Simulation summary

Q: What does WC give for SrCuSeF [P4/nmm] (+2% uniaxial strain along [110])?
A: The cell volume per atom is 18.0 Å³/atom.
In the lab, unstrained SrCuSeF (P4/nmm) shows a volume of 18.25 Å³/atom (diffraction).

Q: What does GFN1-xTB (tight binding) give for SnGe [P3̄m1] (at 4 GPa)?
A: The softest optical mode frequency at q = 0 (negative if unstable) is -29.11 cm^-1.

Task: estimate the rVV10 result for S [P4₂/mnm].
Answer: cell volume per atom 23.3 Å³/atom
Measurements on S (Fddd) find a volume of 25.76 Å³/atom (298 K, diffraction).

Task: estimate the PBEsol result for CaZn₃O₄ [P4̄m2].
Answer: computed direct gap Eg,dir 1.259 eV

Task: estimate the MS1 result for alpha-V₂O₅ [Pmmn] (+3% biaxial strain in the (100) plane).
Answer: E_strained − E_unstrained 6.847 meV/atom and direction-averaged in-plane stress σip (positive for tension) 2.709 GPa

Task: estimate the r2SCAN result for Cu₂ZnSnS₂Te₂ [Fmm2] (at 2 GPa).
Answer: softest optical mode frequency at q = 0 (negative if unstable) 52.78 cm^-1

Q: What does PET-MAD-S 1.6 (machine-learned potential) give for Hf₂TiCN [R3m] (remark: without LO-TO splitting)?
A: The highest optical phonon frequency at Γ is 573 cm^-1.

Q: What does PBEsol give for double perovskite Ba₂ScSbO₆ (+0.75% biaxial strain in the (001) plane)?
A: The computed direct gap Eg,dir is 3.502 eV.
When unstrained Ba2ScSbO6 (Fm-3m) is measured, the band gap is 4.2 eV (powder, diffuse reflectance).